We ran HSE06 on Sr2Ca3Bi2O2 (strontium calcium bismuth oxide) in P-4m2 and found that its Γ-point frequency of the computational cell's topmost phonon branch is 429.4 cm⁻¹ and its ΔE_mix vs. P4/mmm Sr5Bi2O2 and P4/mmm Ca5Bi2O2 is 9.824 meV atom⁻¹. We ran PBEsol on Ru2CoPtNi2Al6 in I4mm and found that its ΔE_mix vs. P4mm RuPtNiAl3 and P4mm RuCoNiAl3 is -0.037 meV atom⁻¹, its Poisson's ratio (Hill) is 0.281, its speed of sound (longitudinal, polycrystalline) is 6.343 km s⁻¹, its transverse elastic wave velocity in the polycrystal is 3.502 km s⁻¹ and its elastic Debye temperature θD is 499.1 K. When Ga2BN2P in Imm2 is calculated with r²SCAN, the calculated bandgap is 1.63 eV. When CaZn2As2 (calcium zinc arsenide) in P-3m1 (-3% equibiaxial strain in (0001)) is calculated with WC, the hole effective mass mh* harmonically averaged over directions is 0.151 m_e. When CaGe4O9 in C2 ((010) plane strained biaxially by +1%, remaining dimensions unchanged) is calculated with r²SCAN, the average nearest-neighbor distance ⟨dNN⟩ is 1.808 Å, the shortest bond length from Ca to its first coordination sphere is 2.391 Å and the maximum distance from Ca to its first-shell neighbors is 2.597 Å. When zinc-blende GaN in F-43m is calculated with optPBE-vdW, the V/N is 11.8 Å3/atom. Experiment gives GaN (P63mc) a volume of 11.52 Å³/atom (diffraction). We ran r²SCAN on Li2ZrGeN2O2 in Pmm2 (remark: doubtful: the cell and its end members may not have kept one structure) and found that its ΔE_mix vs. Pmmn LiGeNO and Pmmn LiZrNO is 120.4 meV atom⁻¹. We ran LDA on GaOF in R3m (under an applied pressure of 6 GPa) and found that its calculated bandgap is 3.24 eV. When InAlP2 (indium aluminum phosphide) in P-4m2 (+1% equibiaxial strain in (110)) is calculated with PBEsol, the calculated smallest valence-to-conduction band gap at the same k-point is 1.544 eV. Measurements on In0.5Al0.5P (zincblende random alloy, F-43m) find a smallest direct gap of 2.6 eV (film, low-temperature optical absorption). We ran r²SCAN on SiO2 in P21 (under an applied pressure of 8 GPa) and found that its calculated bandgap is 6.72 eV. Measurements on SiO2 (amorphous, fused silica) at ambient pressure find a band gap of 9.0 eV (298 K). We ran PET-MAD-S 1.6 (machine-learned potential) on intermetallic Ta4AlGa in I422 and found that its Voigt–Reuss–Hill shear modulus is 87.29 GPa, its Hill-averaged Young's modulus is 223.4 GPa, its C11 is 266.1 GPa, its C12 is 147.4 GPa, its C13 is 102.2 GPa and its C33 is 288.6 GPa. When Li2ZnSnS4 (lithium zinc tin sulfide) in I-42m is calculated with vdW-DF-C09, the hole effective mass mh* harmonically averaged over directions is 0.572 m_e, the Voigt–Reuss–Hill shear modulus is 19.02 GPa, the Hill-averaged Young's modulus is 50.29 GPa, the C11 is 65.92 GPa and the C12 is 48.57 GPa.